Computed values

We ran MEAM (force field) on orthorhombic Mn7Ni in Pmmm (+1.5% (001) biaxial strain) and found that its mean atomic volume is 12.4 Å3/atom.
We ran N12 on Sn4SeS3 in Pm (-3.6% biaxial strain in the (010) plane, other dimensions held) and found that its strain-induced change in total energy is 14.54 meV per atom and its average in-plane stress (tensile positive) is -2.756 GPa.
We ran Stillinger-Weber (force field) on rhombohedral ordered Cd0.875Zn0.125S0.875Se0.125 in R3m and found that its lowest zone-centre optic mode frequency (negative when imaginary) is 33.57 cm⁻¹.
We ran PET-MAD-S 1.6 (machine-learned potential) on hexagonal KGeP in P63mc and found that its lowest zone-centre optic mode frequency (negative when imaginary) is 60.36 cm⁻¹.
We ran DFT-PBEsol on trigonal La2Y3LuO9 in P3m1 and found that its E_form is -3.56 eV/atom.
We ran PET-OMat-S (machine-learned potential) on orthorhombic Nb3SnC in Cmcm and found that its bulk modulus K is 159 GPa.
When Hf6NiBi2 in P-62m is calculated with DFT (LDA), the E_form is -0.32 eV/atom.
When C-type Sc2O3 is calculated with DFT-PBEsol, the mean atomic volume is 11.8 Å3/atom. As measured, it has a volume of 11.92 Å³/atom (diffraction).